Computed values

r²SCAN run on orthorhombic CaFeRhP₂ (F222), ordered F222 structure finished: V/N = 15.0 Å³ per atom
HSE06 run on orthorhombic MnGa₂SbO₈ (Cmmm), at a pressure of 20 GPa finished: V/N = 9.4 Å³ per atom
SG4 run on tetragonal MgPb₄SSe₄ (I4/m) finished: V/N = 26.2 Å³ per atom
EAM (force field) run on cubic Au₃Cu (Pm-3m), biaxially strained by +1% in the (111) plane finished: V/N = 15.4 Å³ per atom; vs measured: unstrained Au3Cu (Pm-3m): volume 15.58 Å³/atom (diffraction)